Computed values

1. HfPtS4 (P2/m), (100) biaxial strain, ε_∥ = +2.4%, ε_⊥ = 0: LAK calculated band gap 1.08 eV
2. Sc3NTe3 (P-62m): DFT (LDA) calculated band gap 0.00 eV
3. ordered In0.25Ga0.75N (P3m1), +1% (0001) biaxial strain: mBJ calculated band gap 1.66 eV [observed: In0.25Ga0.75N (alloy, P63mc): band gap 2.55 eV (film, 105 nm, 295 K, optical transmission)]
4. 1T-HfS2: DFT (LDA) calculated band gap 0.58 eV [observed: band gap 1.96 eV]
5. ZrGeO4 (I41/a): DFT-PBEsol calculated band gap 3.91 eV
6. C40 CrSi2 (P6222), uniaxially strained by +1% along [0001]: DFT-HSE06 calculated band gap 1.41 eV [observed: unstrained CrSi2 (P6222): band gap 0.35 eV]
7. InTe2 (P-3m1), +2% biaxial strain in the (001) plane, other dimensions held: PW91 calculated band gap 0.00 eV
8. wurtzite CdS (P63mc), under +2.25% shear between [0001] and [1-100]: HSE06@PBE calculated band gap 2.10 eV [observed: unstrained CdS (wurtzite, P63mc): band gap 2.42 eV (at Γ)]